Computed values

vdW-DF3-opt1 predicts that LaAlSn (P-6m2) has a mean atomic volume of 26.1 Å³/atom. DFT (LDA) gives GaB₂AlN₃As (Pm) a mean atomic volume of 10.1 Å³/atom. DFT-r2SCAN gives Y₄Ge₂N (I4/mmm) a mean atomic volume of 22.8 Å³/atom. DFT-r2SCAN gives IrGe (P6₃/mmc) a mean atomic volume of 16.2 Å³/atom. When IrGe (Pnma) is measured, the volume is 15.37 Å³/atom (diffraction). mBEEF predicts that Al₄PAsSb₂ (R3m) has a mean atomic volume of 25.3 Å³/atom. r²SCAN+rVV10 gives α-BiFeO₃ (+2% biaxial strain in the (10-10) plane) a mean atomic volume of 12.5 Å³/atom. When unstrained BiFeO3 (R3c) is measured, the volume is 12.47 Å³/atom (295 K, diffraction). r²SCAN+SOC predicts that TiAl₄ (I4/m) has a mean atomic volume of 15.9 Å³/atom. DFT (LDA) gives W₂C (R3̄m) a mean atomic volume of 12.1 Å³/atom. DFT-PBEsol gives V₆CoPd (Pm3̄) a mean atomic volume of 12.8 Å³/atom. SevenNet-l3i5 (machine-learned potential) gives TiNbC (I4₁md) a mean atomic volume of 13.8 Å³/atom. BEEF-vdW gives NbVW₂ (Cmmm) a mean atomic volume of 15.9 Å³/atom. DFT (LDA) gives LiPtAl₂ (Fm3̄m) a mean atomic volume of 13.5 Å³/atom. Experimentally, LiPtAl2 (Fm-3m) has a volume of 13.44 Å³/atom (diffraction). DFT-PBEsol gives zinc-blende InSb (F4̄3m) (+3% biaxial strain in the (001) plane) a mean atomic volume of 35.5 Å³/atom. When unstrained InSb (F-43m) is measured, the volume is 33.85 Å³/atom (diffraction). DFT-r2SCAN gives MgNi₂Al (P4/mmm) a mean atomic volume of 12.7 Å³/atom. MACE-MPA-0 (machine-learned potential) gives RhCuTe₄ (P2/m) (at 8 GPa) a mean atomic volume of 22.2 Å³/atom. MS2 predicts that SrPtGa (P63/mmc) has a mean atomic volume of 23.9 Å³/atom. PBEsol0+SOC predicts that CsSbSTe (R3m) has a mean atomic volume of 32.6 Å³/atom. TM gives La₃ZnCdSn₂ (Imm2) a mean atomic volume of 28.7 Å³/atom. optPBE-vdW gives B₆P₂AsSb₃ (P3m1) (-2.4% biaxial strain in the (10-10) plane) a mean atomic volume of 15.0 Å³/atom. DFT-r2SCAN gives LaLi₄Ag₂ (I4/mmm) a mean atomic volume of 19.4 Å³/atom. DFT-r2SCAN gives BaCa4Cd (P4/mmm) (+3% biaxial strain in the (001) plane) a mean atomic volume of 42.1 Å³/atom. vdW-DF3-opt1 gives Ti₂Ag₂NiCuZn₂ (P4̄m2) a mean atomic volume of 14.2 Å³/atom. DFT-HSE06 predicts that LuNi4Ga (F-43m) has a mean atomic volume of 13.2 Å³/atom. DFT-HSE06 predicts that V2Ni4Al3Ga3 (I4/mmm) has a mean atomic volume of 12.5 Å³/atom.